Computed values

| Compound | Space group | Case | Theory | Remark | Result | experimental value |
|---|---|---|---|---|---|---|
| AlInP₆O₁₈ | P1, #1 | - | GGA-PBE | - | enthalpy of formation -2.2 eV atom⁻¹ | - |
| ZrTiSi₂ | Pmc2₁, #26 | - | r²SCAN | - | computed bandgap energy 0.0 eV | - |
| In₂SeS | R3m, #160 | 2D slab, 2-layer stack | HSE06@PBE | - | computed bandgap energy 1.9 eV | - |
| roquesite (copper indium sulfide) | - | - | GGA-PBEsol | - | atomic volume 21 Å3/atom | volume = 21.22 Å³/atom (diffraction) |
| SnSiGe2 | I-42d | - | GGA-PBE | - | enthalpy of formation 0.0 eV atom⁻¹ | - |
| 1T-SnSSe | - | 2D slab, 1 monolayer | DFT-LDA | - | cleavage energy 0.2 J/m² | - |
| GaAl | C2/m | - | GGA-PBEsol | - | length of lattice vector a 9.669 Å; unit cell dimension b 2.932 Å; lattice constant c 4.821 Å | - |
| Heusler NbRu₂Al | - | (110) surface, thickness t = 6.4 Å | vdW-DF-cx | - | electron work function 4.4 eV | - |
| WO3 | P4/nmm | neutral W vacancy, 32-atom cell | RPBE | doubtful | total spin magnetic moment of the cell 0.462 μB; maximum spin magnetic moment on a single atom 0.074 μB | - |
| In4AlGaAs6 | Cm | (010) surface, 18.9 Å film | r²SCAN+D3(BJ)-ATM | - | electron affinity χ 4.1 eV | - |
| MgTa₂O₆ (magnesium tantalate) | P4₂/mnm, #136 | (001) surface, thickness t = 4.6 Å | HSE06@PBE | - | electron affinity χ 5.0 eV | - |
| Ta2NbAl9 | C2/m | neutral N interstitial, 36-atom cell | DFT-LDA | - | largest displacement of a host atom 0.131 Å | - |
| MgZnSiO₄ | Imma, #74 | neutral vacancy on the Zn sublattice (V(Zn)), cell size N_atoms = 28 | GGA-PBEsol | - | computed largest energy gap near the Fermi level 2.910 eV; computed gap between the highest occupied and lowest unoccupied levels 0.000 eV | - |
| SrCo₂P₂ | I4/mmm, #139 | (101) surface, thickness t = 7.1 Å | r²SCAN | - | DOS near EF (about ±0.2 eV) 0.484 states/eV per atom; maximum spin magnetic moment on a single atom 0.011 μB | - |
| Al₃PAs₂ | P3m1, #156 | neutral O interstitial defect (Oᵢ), 36-atom cell, chemical potentials of the pure elements | GGA-PBEsol | doubtful: it includes the strain energy of another functional's geometry | ΔEf -1.7 eV | - |
| MoFeAl | I4mm, #107 | (100) surface, thickness t = 7.1 Å | GGA-PBEsol | doubtful | DOS near EF (about ±0.2 eV) 1.000 states/eV per atom | - |
| AgBiAsI | R3m, #160 | - | GGA-PBE | - | length of lattice vector a 4.213 Å; lattice constant c 22.89 Å; mass per unit volume 7.344 g/cm^3; avg. NN distance rNN 2.918 Å; minimum interatomic distance 2.872 Å | - |
| Pb₁₀S₈TeSe | P1̄, #2 | - | r²SCAN | doubtful | electron band mass 0.18 m₀ | - |
| ZnPS₃ | C2/m, #12 | 2D slab, 2-layer stack | PBE+D3(BJ) | - | hole effective mass (harmonic mean over directions) 0.469 m₀ | - |
| SrZrO3 | Pnma | (001) surface, 11.5 Å film | GGA-PBEsol | - | surface energy 1.2 J/m² | - |
| In₅NP₂As₂ | Cm, #8 | neutral vacancy on the In sublattice (V(In)) (site 5 of 5), 30-atom cell, chemical potentials of the pure elements | r²SCAN | - | ΔEf 4.2 eV | - |
| PdAu | - | (001) slab, approximately 12 Å thick, {111} in cubic notation | GGA-PBEsol | - | length of lattice vector a 2.817 Å; unit cell dimension b 4.860 Å; avg. NN distance rNN 2.788 Å; thickness between the outermost atoms 9.235 Å | - |
| WMoSe₄ | Pmma, #51 | 2D slab, 3-layer stack | PBE+D3(BJ) | - | cleavage energy 0.6 J/m² | - |
| V₂MnCo | P4/mmm, #123 | (110) surface, thickness t = 6.1 Å | GGA-PBEsol | - | avg. NN distance rNN 2.393 Å; film thickness measured between the outermost atomic centers 4.112 Å; minimum interatomic distance 2.330 Å | - |
| GaAlNP | P3m1, #156 | (112̄0) surface, thickness t = 3.5 Å | DFT-LDA | - | electron affinity χ 3.4 eV | - |
| wurtzite-derived zinc silicon nitride | - | (010) surface, thickness t = 9.5 Å | HSE06@PBE | - | computed Eg^dir 4.024 eV | - |
| Li₂AgAl | F4̄3m, #216 | (110) surface, thickness t = 4.4 Å | GGA-PBEsol | - | DOS near EF (about ±0.2 eV) 0.319 states/eV per atom | - |
| Si2CN4 | Aea2 | (100) surface, 13.8 Å film | HSE06@PBE | - | computed bandgap energy 5.2 eV | - |
| Ga2SeS | R3m | sheet, 1 layer | PBE0@PBE | doubtful | IP 6.8 eV | - |
| Ga₃Al₂P₅ | R3m, #160 | (112̄0) surface, thickness t = 7.7 Å | GGA-PBEsol | - | avg. NN distance rNN 2.332 Å; film thickness measured between the outermost atomic centers 6.235 Å; minimum interatomic distance 2.319 Å | - |
| AuCuAl₄ | I422, #97 | - | EAM (force field) | - | atomic volume 17 Å3/atom | - |
| Sn₄Si₃Ge₅ | Cm, #8 | - | GFN1-xTB (tight binding) | - | atomic volume 26 Å3/atom | - |